DFT results

monoclinic SnSiGe in No. 8 was studied in SevenNet-0 (machine-learned potential), where its mean atomic volume equals 26 Å3/atom. Experiment gives MoO3 (Pnma) a volume of 12.68 Å³/atom (diffraction). MoO$_3$-II was studied in rev-vdW-DF2, where its mean atomic volume equals 13 Å3/atom. Within MACE-MPA-0 (machine-learned potential), rhombohedral ordered InP$_{0.8}$As$_{0.2}$ in No. 160 (biaxial ε$_∥$ = -1.5%, (0001) plane) is found to have a mean atomic volume of 27 Å3/atom. Within PET-OMAD-S (machine-learned potential), tetragonal ordered Sc$_{0.5}$Ga$_{0.5}$N in No. 123 (cell parameters taken from ScAlN$_2$) is found to have a K$_0$ of 231 GPa.